Simulation summary

Formula, Space group, Theory, Bulk modulus [GPa], measured
orthorhombic magnesium chromite, Cmcm, r²SCAN+U, 202, "bulk modulus 185.4 GPa (with its pressure derivative fixed at 4, by x-ray diffraction under pressure)"
tetragonal ordered Ba₀.₇₅Ca₀.₂₅TiO₃, I4mm, r²SCAN+rVV10, 125, -
orthorhombic Sc₃Hf₂Sb₃, Pnma, r²SCAN+rVV10, 98, -
tetragonal Ba₁₁In₆O₃, I4/mcm, r2SCAN, 33, -
orthorhombic Nb₂MoCr, Immm, r2SCAN, 145, -
tetragonal La₃Zn₂, P4/mbm, r2SCAN, 38, -
CaZnTeS, R3m, r²SCAN+rVV10, 45, -
hexagonal Zr₅Pb₃Sn, P6₃/mcm, r2SCAN, 104, -
rhombohedral Cr₂Rh₂C, R3̄m, r2SCAN, 234, -
cubic W₂₄Mo₇Sb, Fm3̄m, r2SCAN, 303, -
hexagonal Au₂Sn₃, P6₃/mmc, r2SCAN, 79, -
tetragonal Cu₂InBS₄, I4̄, r2SCAN, 92, -
tetragonal Rh₅Pt₂, I4/mmm, r2SCAN, 281, -
Co2FeAl, Fm-3m, r2SCAN, 204, -
hexagonal CaAgGe, P6̄2m, r2SCAN, 63, -
β-gallium oxyhydroxide, Pmn2₁, r²SCAN+rVV10, 163, -